formula  symmetry  case  method  remark  result  measured
cadmium aluminum gallium sulfide CdAlGaS4  I-4  (110) biaxial strain, ε = -3%  mBJ  -  harmonic mean of the directional hole effective masses 0.663 m0  -
indium phosphide  -  -  LDA  -  Poisson's ratio (Voigt–Reuss–Hill average) 0.298; HV (empirical estimate) 5.116 GPa; longitudinal wave velocity of the polycrystalline aggregate 4.890 km/s; transverse elastic wave velocity in the polycrystal 2.622 km/s; θD from elastic constants 299.9 K  Poisson's ratio 0.36, nanoindentation hardness 5.1 GPa, longitudinal speed of sound 5.13 km/s, transverse speed of sound 3.1 km/s (zincblende, 300 K), Debye temperature 321 K (zincblende, 0 K)
Pt2SSeTe2  Pm  (001) biaxial strain, ε = +1%  optB88-vdW  -  DOS near EF (about ±0.2 eV) 0.285 states/eV per atom; energy difference ΔE with respect to the unstrained lattice 1.338 meV/atom; average in-plane stress (σxx + σyy)/2 (tensile > 0) 0.930 GPa  -
Si7Ge  P-43m  (001) biaxial strain, ε = +2.4%  Tersoff (force field)  -  average volume per atom 21 Å^3/atom  -
Ba2HfTiSe6  P-3m1  -  PBEsol  -  average volume per atom 26 Å^3/atom  -
cobalt hafnium fluoride CoHfF6  Fm-3m  -  PET-OMat-S (machine-learned potential)  -  longitudinal wave velocity of the polycrystalline aggregate 5.301 km/s; transverse elastic wave velocity in the polycrystal 2.699 km/s; θD from elastic constants 352.9 K  -
rhombohedral graphite (carbon)  R-3m  (0001) biaxial strain, ε = +2%  rev-vdW-DF2  -  energy difference ΔE with respect to the unstrained lattice 24.58 meV/atom; average in-plane stress (σxx + σyy)/2 (tensile > 0) 22.53 GPa  -
SnReS4  P3m1  -  LDA  -  DOS near EF (about ±0.2 eV) 0.605 states/eV per atom; spin polarization P close to the Fermi level 31.98 %; largest single-site spin moment (m_max) 0.434 μ_B  -
alpha-cristobalite silica  -  -  r2SCAN  -  calculated VBM–CBM gap 6.1 eV  SiO2 (phase not stated): band gap 9.0 eV (300 K)
CuAu-I-type Ga2SbAs  -  (001) biaxial strain, ε = +0.5%  PBE  -  lattice strain Δd/d0 of the (001) planes -0.415 %  -
tantalum niobium germanide Ta5Nb5Ge6  Cm  -  PBE  doubtful: it includes the strain energy of another functional's geometry  formation energy -0.4 eV atom⁻¹  -
magnesium fluoride  Imma  Imma symmetry before relaxation  GW (G0W0 from PBE)  -  calculated VBM–CBM gap 11.0 eV  MgF2 (P42/mnm): band gap 12.4 eV (reflectance)
Zn2SSe  P63mc  (0001) biaxial strain, ε = +1%  PBE+D3(BJ)  -  calculated direct band gap 1.332 eV  -
SrMgCl4  R-3m  -  HSE06@PBE  -  calculated direct band gap 5.640 eV  -
InGaCdO4  R3m  -  PBE  without LO-TO splitting  highest phonon wavenumber at q = 0 (without LO–TO splitting) 579 cm⁻¹  -
rutile germanium dioxide  -  -  PBEsol  -  formation energy -1.6 eV atom⁻¹  formation enthalpy -580.1 kJ/mol (298.15 K)
Na6Cl5Br  Cmmm  (010) biaxial strain, ε = -0.5%  PBE  -  lowest q = 0 optical phonon frequency ν_opt (minus sign if imaginary) 61.53 cm⁻¹; mean high-frequency relative permittivity 2.548; polarization-averaged long-wavelength refractive index 1.596  -
copper ruthenium palladium nitride Cu6RuPdN2  P4/mmm  -  LDA  -  calculated VBM–CBM gap 0.0 eV  -
InBP2  P-4m2  +4.5% biaxial strain in the (001) plane  optB86b-vdW  -  DOS near EF (about ±0.2 eV) 0.067 states/eV per atom  -
lithium formate monohydrate (LiCH3O3)  -  (001) biaxial strain, ε = -0.5%  optB88-vdW  -  CBM effective mass 2.98 m0  -
tungsten molybdenum sulfide W2MoS6  -  2D form  GFN1-xTB (tight binding)  -  CBM effective mass 0.48 m0  -
ZnSiPAs  I212121  -  LDA  -  formation energy -0.2 eV atom⁻¹  -
hafnium zirconium niobium nitride Hf2ZrNb3N6  P3m1  (0001) biaxial strain, ε = +2%  MACE-MPA-0 (machine-learned potential)  -  energy difference ΔE with respect to the unstrained lattice 8.397 meV/atom; average in-plane stress (σxx + σyy)/2 (tensile > 0) 5.894 GPa  -
TiTaCo6 intermetallic  P4/mmm  +1.2% [100] uniaxial strain  PBEsol  -  DOS near EF (about ±0.2 eV) 1.065 states/eV per atom  -